At the LAK level, Hg3Pb2S4Se [Imm2] shows a cell volume per atom of 31.9 Å³ per atom. At the MACE-MPA-0 (machine-learned potential) level, Cd2MgN2 [I4/mmm] shows a softest optical mode frequency at q = 0 (negative if unstable) of 63.31 1/cm. At the PBE+D3 level, GeSiO4 [Cmmm] shows a cell volume per atom of 8.9 Å³ per atom. At the PET-OMat-S (machine-learned potential) level, Fe2Ni [Fm-3m] shows a bulk modulus K of 121 GPa. Measurements on Fe2Ni (alloy, Fm-3m) find a bulk modulus of 101.6 GPa (298 K, adiabatic).